Simulation summary

- GaAl5As6 (space group No. 8), Si_As (site 2 of 6), 1-in-18 replacement: PBE theoretical widest gap near the Fermi level 0.991 eV, theoretical gap between filled and empty levels 0.000 eV
- TiNbCo4 (space group No. 216), Nb_Co[0], 24-atom simulation cell, with respect to the elemental phases: MACE-MPA-0 (machine-learned potential) formation energy 0.91 eV
- A15 niobium stannide (space group No. 223): MACE-MPA-0 (machine-learned potential) formation energy -0.20 eV/atom [expt.: NbSn0.3333 (alloy, Pm-3n): formation enthalpy = -21.59 kJ/mol, or -0.1678 eV/atom (298 K, Knudsen effusion mass spectrometry at high temperature)]
- zirconium(III) nitride (ZrN), slab cut parallel to the (10-10) plane, ca. 11 Å thick: r2SCAN density of states within about 0.2 eV of the Fermi level 0.333 states/eV per atom
- GaSe, Zn substituting for Ga in a sheet, 1 in 18: PBE (remark: doubtful: the moment doesn't fit the electron count, so bands are partly filled on this k-mesh) net spin moment of the cell 0.500 μB, largest spin moment on one atom 0.048 μB
- rock-salt lutetium monosulfide, (001) slab, 15.9 Å thin film: PBE density of states within about 0.2 eV of the Fermi level 0.344 states/eV per atom
- barium tin tetrafluoride (BaSnF4) (space group No. 129): r2SCAN+D3(BJ) volume 16.8 Å³/atom
- Fe2Co (space group No. 69), (010) slab, 9.9 Å thin film: EAM (force field) surface energy 1.66 J/m2
- chalcopyrite cadmium tin diarsenide (space group No. 122), (110) slab, 6.5 Å thin film: PBEsol ionization potential 4.98 eV
- Y3SiF5 (space group No. 189), Va_F[0] (2-fold site), supercell size: 27 atoms: PBEsol mean outward shift of the defect site's first shell of neighbours 0.111 Å, largest shift of a host atom 0.210 Å
- GeSiO4 (space group No. 31): LDA theoretical smallest direct gap 3.228 eV
- Be2Cd2HgTe5 (space group R3m): PET-OMAD-S (machine-learned potential) shear modulus (Hill average) 17.37 GPa, Young's modulus (Hill average) 46.22 GPa, elastic constant C11 65.29 GPa, elastic constant C12 29.55 GPa, elastic constant C13 32.67 GPa, elastic constant C33 95.29 GPa
- Hf4TiC5 (space group No. 166), B_C (site 3 of 3), dopant: B, 5%: PBEsol density of states within about 0.4 eV of the Fermi level 0.171 states/eV per atom
- TaNb2CN2 (space group Imm2), (010) surface, 8.8 Å film: PBE work function 2.93 eV
- beta-trisilicon tetranitride (space group No. 176): PBE+D3(BJ) theoretical widest gap near the Fermi level 4.280 eV, theoretical gap between filled and empty levels 4.280 eV [expt.: Si3N4 (amorphous): band gap = 5.0 eV (298 K)]
- MgGaN (space group P4/nmm), (100) surface, 6.3 Å film: PBE (remark: doubtful: it includes the strain energy of another functional's geometry) surface energy 1.22 J/m2
- LiNO2 (space group Imm2), (110) surface, 13.9 Å film: PBE surface energy 0.06 J/m2
- ScGaN2 (space group No. 227), (001) slab, 10.9 Å thin film: PBEsol theoretical smallest direct gap 1.558 eV
- ZrO2 (space group P42/nmc), (100) surface, 7.2 Å film: HSE06@PBE ionization potential 7.05 eV
- CuPt-ordered AlGaAs2, (11-20) slab, 12.2 Å thin film: revPBE+D3(BJ) (remark: doubtful: it includes the strain energy of another functional's geometry) surface energy 0.99 J/m2
- sodium nitrite (NaNO2) (space group No. 44), (100) slab, 3.5 Å thin film: LAK electron affinity 2.77 eV
- CdSbSe3, neutral Sb vacancy in a sheet, 30-atom cell: SCAN work function 6.05 eV
- PbTe (space group Fm-3m), (110) surface, 9.0 Å film: PBE electron affinity 3.83 eV [expt.: PbTe (Fm-3m): electron affinity = 4.6 eV (photoemission)]
- ilmenite-type nickel titanium oxide, (10-11) slab, 8.4 Å thin film: r2SCAN electron affinity 4.56 eV